DFT results

Within DFT (PBEsol), orthorhombic Pt2B in Pnnm (remark: without LO-TO splitting) is found to have a highest phonon wavenumber at q = 0 (without LO–TO splitting) of 604 1/cm.
orthorhombic CsNa2Bi in Pmmn (ε_[010] = -1.5%, uniaxial) was studied in HSE06 hybrid DFT (remark: without LO-TO splitting), where its highest phonon wavenumber at q = 0 (without LO–TO splitting) equals 182 1/cm.
orthorhombic La3YBi4 in Cmmm (+6.75% shear deformation between [100] and [001]) was studied in HSE06 hybrid DFT (remark: without LO-TO splitting), where its highest phonon wavenumber at q = 0 (without LO–TO splitting) equals 161 1/cm.
3R-molybdenum disulfide in R3m (+1.2% shear deformation between [1-100] and [0001]) was studied in rVV10 (remark: without LO-TO splitting), where its highest phonon wavenumber at q = 0 (without LO–TO splitting) equals 441 1/cm. Experimentally, unstrained MoS2 (P63/mmc) has a highest zone-centre phonon of 470 cm⁻¹ (300 K, infrared reflectivity).
cubic MgScAuCu in F-43m was studied in DFT (PBEsol) (remark: without LO-TO splitting), where its highest phonon wavenumber at q = 0 (without LO–TO splitting) equals 265 1/cm.
Within HSE06 hybrid DFT, NbCrN in P4/nmm (+4.5% shear strain between [100] and [001]) (remark: without LO-TO splitting) is found to have a highest phonon wavenumber at q = 0 (without LO–TO splitting) of 599 1/cm.
Within r2SCAN meta-GGA, rhombohedral Rb2AuF in R-3m (remark: without LO-TO splitting) is found to have a highest phonon wavenumber at q = 0 (without LO–TO splitting) of 165 1/cm.
CoPtBr6 in R-3 was studied in r2SCAN meta-GGA (remark: without LO-TO splitting), where its highest phonon wavenumber at q = 0 (without LO–TO splitting) equals 215 1/cm.
monoclinic BaAg2TiF8 in P2/m (-0.75% isotropic strain within the (100) plane) was studied in DFT (PBEsol) (remark: without LO-TO splitting), where its highest phonon wavenumber at q = 0 (without LO–TO splitting) equals 576 1/cm.
Within SevenNet-l3i5 (machine-learned potential), orthorhombic ZrPtZn in Cmcm (remark: without LO-TO splitting) is found to have a highest phonon wavenumber at q = 0 (without LO–TO splitting) of 197 1/cm.
Within PET-OMat-S (machine-learned potential), orthorhombic ZrInSb2 in Amm2 (remark: without LO-TO splitting) is found to have a highest phonon wavenumber at q = 0 (without LO–TO splitting) of 168 1/cm.
orthorhombic Li5NBr2 in Immm (at 4 GPa) was studied in DFT (PBEsol) (remark: without LO-TO splitting), where its highest phonon wavenumber at q = 0 (without LO–TO splitting) equals 736 1/cm.
Within DFT (PBEsol), tetragonal Ti4NbCo in P4/mmm (remark: without LO-TO splitting) is found to have a highest phonon wavenumber at q = 0 (without LO–TO splitting) of 303 1/cm.
Within CAM-B3LYP, hexagonal NaAlPH in P63mc (remark: without LO-TO splitting) is found to have a highest phonon wavenumber at q = 0 (without LO–TO splitting) of 1699 1/cm.
Within SevenNet-l3i5 (machine-learned potential), NiCo2Pt in P4/mmm (remark: without LO-TO splitting) is found to have a highest phonon wavenumber at q = 0 (without LO–TO splitting) of 262 1/cm.
Within DFT (PBEsol), rhombohedral ZnCd3SeTe3 in R3m (remark: without LO-TO splitting) is found to have a highest phonon wavenumber at q = 0 (without LO–TO splitting) of 186 1/cm.
Within DFT (PBEsol), tetragonal BeZn4S5 in I-4m2 (remark: without LO-TO splitting) is found to have a highest phonon wavenumber at q = 0 (without LO–TO splitting) of 560 1/cm.
Within HSE06 hybrid DFT, full-Heusler MnCo2Sn (ε_[110] = -3%, uniaxial) (remark: doubtful; without LO-TO splitting) is found to have a highest phonon wavenumber at q = 0 (without LO–TO splitting) of 245 1/cm.
Within PET-OMAD-S (machine-learned potential), NaCl-type indium monotelluride (remark: without LO-TO splitting) is found to have a highest phonon wavenumber at q = 0 (without LO–TO splitting) of 88 1/cm.
Within r2SCAN meta-GGA, Ge4C in R3m (remark: without LO-TO splitting) is found to have a highest phonon wavenumber at q = 0 (without LO–TO splitting) of 634 1/cm.
rhombohedral hafnium(IV) nitride (Hf3N4) in R-3m was studied in r2SCAN meta-GGA (remark: without LO-TO splitting), where its highest phonon wavenumber at q = 0 (without LO–TO splitting) equals 722 1/cm.
orthorhombic TiNb2TaC4 in Pmmm was studied in PET-MAD-S 1.6 (machine-learned potential) (remark: without LO-TO splitting), where its highest phonon wavenumber at q = 0 (without LO–TO splitting) equals 646 1/cm.
Within DFT (PBEsol), tetragonal RuGa3 in P42/mnm (remark: without LO-TO splitting) is found to have a highest phonon wavenumber at q = 0 (without LO–TO splitting) of 316 1/cm.
Within rVV10, ZrTiTe4 in P2/m (-1.2% biaxial strain in the (100) plane) (remark: without LO-TO splitting) is found to have a highest phonon wavenumber at q = 0 (without LO–TO splitting) of 235 1/cm.
Mg2Cd3S4Te in R3m was studied in MACE-MPA-0 (machine-learned potential) (remark: without LO-TO splitting), where its highest phonon wavenumber at q = 0 (without LO–TO splitting) equals 337 1/cm.
Within HSE06 hybrid DFT, cubic CaZrH6 in Fm-3m (remark: without LO-TO splitting) is found to have a highest phonon wavenumber at q = 0 (without LO–TO splitting) of 1835 1/cm.
Within DFT (PBEsol), Al4Pb in I4/m (remark: without LO-TO splitting) is found to have a highest phonon wavenumber at q = 0 (without LO–TO splitting) of 261 1/cm.
Within HSE06 hybrid DFT, tetragonal Ir2Au in I4/mmm (remark: without LO-TO splitting) is found to have a highest phonon wavenumber at q = 0 (without LO–TO splitting) of 204 1/cm.
Within DFT (PBEsol), tetragonal SrRu2GeAs in I4mm (remark: without LO-TO splitting) is found to have a highest phonon wavenumber at q = 0 (without LO–TO splitting) of 281 1/cm.
Pb2ZnSeS2 in C2/c was studied in DFT (PBEsol) (remark: without LO-TO splitting), where its highest phonon wavenumber at q = 0 (without LO–TO splitting) equals 300 1/cm.
rhombohedral CdZn5Se6 in R3m was studied in DFT (PBEsol) (remark: without LO-TO splitting), where its highest phonon wavenumber at q = 0 (without LO–TO splitting) equals 240 1/cm.
hexagonal Zr2S in P63/mmc (ε_[0001] = -0.75%, uniaxial) was studied in HSEsol (remark: without LO-TO splitting), where its highest phonon wavenumber at q = 0 (without LO–TO splitting) equals 345 1/cm.